Computed values

Compound, Symmetry, System, Functional, Result, observed
trigonal AlBNP, "P3m1, no. 156", -, PET-MAD-S 1.6 (machine-learned potential), isotropic average of the lattice thermal conductivity tensor at 300 K 193.8 W/m·K; lattice thermal conductivity κ⊥ (normal to c) at 300 K 225.5 W/m·K; c-axis lattice thermal conductivity at 300 K 130.6 W/m·K; isotropic average of the lattice thermal conductivity tensor at 300 K in the absence of isotopic disorder 198.7 W/m·K, -
trigonal CaZn₂As₂, "P-3m1, no. 164", under an applied pressure of 4 GPa, DFT (PBEsol), a 4.059 Å; unit-cell edge length c 6.757 Å; density ρ 5.524 g/cm³; mean NN distance 2.556 Å; shortest Ca nearest-neighbour distance 2.904 Å; maximum first-shell bond length around calcium 2.904 Å, "CaZn2As2 (CaAl2Si2 type, P-3m1) at ambient pressure: density 5.06 g/cm³ (X-ray density, X-ray diffraction); CaZn2As2 (P-3m1) at ambient pressure: a = 4.162, c = 7.01 Å (diffraction)"
tetragonal SnSiO₄, "I4₁md, no. 109", -, PET-OMAD-S (machine-learned potential), θD^el 630.1 K, -
rock salt TiC, "Fm-3m, no. 225", uniaxial [111] strain of -1.5%, PET-MAD-S 1.6 (machine-learned potential), volume 10.2 Å³/atom, unstrained TiC (Fm-3m): volume 10.13 Å³/atom (diffraction)